Calculated properties

Within SevenNet-l3i5 (machine-learned potential), NbMoSe4 (space group Cm) (remark: doubtful: it includes the strain energy of another functional's geometry) is found to have a heat of formation of -0.75 eV atom⁻¹.
orthorhombic Sc$_2$AuAlGe$_2$ (space group No. 25) was studied in MACE-MPA-0 (machine-learned potential), where its heat of formation equals -0.56 eV atom⁻¹.
Within WC, cubic V$_4$AlSe$_8$ (space group No. 216) (remark: doubtful: it includes the strain energy of another functional's geometry) is found to have a heat of formation of -0.79 eV atom⁻¹.
Within PBE+D3(BJ), trigonal Mo$_3$TiS$_5$Se$_3$ (space group No. 156) is found to have a heat of formation of -0.95 eV atom⁻¹.
trigonal WMoS$_2$Te$_2$ (space group No. 156) was studied in rev-vdW-DF2, where its heat of formation equals -0.50 eV atom⁻¹.
tetragonal HfZr$_3$O$_8$ (space group No. 121) was studied in PBE, where its heat of formation equals -3.42 eV atom⁻¹.
Within r²SCAN, Mg2GeO4 (space group Fd-3m) is found to have a heat of formation of -2.62 eV atom⁻¹.
Within SevenNet-l3i5 (machine-learned potential), trigonal Ti$_2$Nb$_3$VN$_6$ (space group No. 156) is found to have a heat of formation of -1.20 eV atom⁻¹.
Ho₂SmFe₂Ga₇ (space group Amm2) was studied in PBE, where its heat of formation equals -0.45 eV atom⁻¹.
Within TPSS, Zr3Si3N8 (space group R3) (remark: doubtful: it includes the strain energy of another functional's geometry) is found to have a heat of formation of -1.14 eV atom⁻¹.
WMoSiN (space group Pmm2) was studied in PBEsol, where its heat of formation equals -0.23 eV atom⁻¹.
Within PBEsol, monoclinic InAlO$_3$ (space group No. 8) is found to have a heat of formation of -2.25 eV atom⁻¹.
Within PBE+D3(BJ), monoclinic Sn$_2$Se$_3$S (space group No. 8) is found to have a heat of formation of -0.40 eV atom⁻¹.
hexagonal GeC (space group No. 187) was studied in PBE, where its heat of formation equals 1.56 eV atom⁻¹.
Within BLYP, cubic IrCu (space group No. 221) (remark: doubtful: it includes the strain energy of another functional's geometry) is found to have a heat of formation of 0.33 eV atom⁻¹.
tetragonal Mg$_2$CdBiCl$_3$ (space group No. 123) was studied in PET-OMAD-S (machine-learned potential), where its heat of formation equals -0.94 eV atom⁻¹.
Within rev-vdW-DF2, monoclinic ZrWS$_4$ (space group No. 10) is found to have a heat of formation of -1.12 eV atom⁻¹.
tetragonal InGaSeTe (space group No. 99) was studied in r²SCAN (remark: doubtful: it includes the strain energy of another functional's geometry), where its heat of formation equals -0.02 eV atom⁻¹.
defect chalcopyrite HgGa$_2$Te$_4$ was studied in rSCAN (remark: doubtful: it includes the strain energy of another functional's geometry), where its heat of formation equals -0.38 eV atom⁻¹.
Within optB88-vdW, PbSiGe2 (space group Ima2) (Ima2 order) (remark: doubtful: it includes the strain energy of another functional's geometry) is found to have a heat of formation of 0.26 eV atom⁻¹.
Within MACE-MPA-0 (machine-learned potential), orthorhombic AgInSnO$_4$ (space group No. 26) is found to have a heat of formation of -1.28 eV atom⁻¹.
monoclinic HfSi$_4$C$_5$ (space group No. 8) was studied in PBE, where its heat of formation equals -0.15 eV atom⁻¹.
rhombohedral InGaS$_3$ (space group No. 148) was studied in BLYP, where its heat of formation equals -0.47 eV atom⁻¹.
Within SevenNet-l3i5+D3(BJ) (machine-learned potential), 19H-SiC (space group No. 156) is found to have a heat of formation of -0.32 eV atom⁻¹. In the lab, SiC (β, cubic, F-43m) shows a formation enthalpy of -65.3 kJ/mol (298 K).
Sn8SSe4Te3 (space group Pm) was studied in rev-vdW-DF2, where its heat of formation equals -0.40 eV atom⁻¹.
orthorhombic ZrHfSiO$_6$ (space group No. 17) (P2221-ordered, unlike-pair fraction 100%) was studied in PBEsol, where its heat of formation equals -3.13 eV atom⁻¹.
Ca2ZrRuO6 (space group P4/mmm) was studied in r²SCAN, where its heat of formation equals -2.69 eV atom⁻¹.
Within PBEsol, cubic KCuWCl$_6$ (space group No. 216) is found to have a heat of formation of -0.77 eV atom⁻¹.
Within MACE-MPA-0+D3(BJ) (machine-learned potential), trigonal Y$_2$CdSe$_4$ (space group No. 156) (P3m1-ordered, unlike-pair fraction 25%) is found to have a heat of formation of -1.14 eV atom⁻¹.
Within PBE+D3(BJ), rhombohedral Sr$_2$NI (space group No. 166) is found to have a heat of formation of -1.33 eV atom⁻¹.
orthorhombic InSb (space group No. 59) was studied in MACE-MPA-0 (machine-learned potential), where its heat of formation equals 0.01 eV atom⁻¹. When InSb (F-43m) is measured, the formation enthalpy is -34.1 kJ/mol (298 K, tin solution calorimetry).
Within PBE, Pb2HfZrO6 (space group Fm-3m) (remark: doubtful: it includes the strain energy of another functional's geometry) is found to have a heat of formation of -2.52 eV atom⁻¹.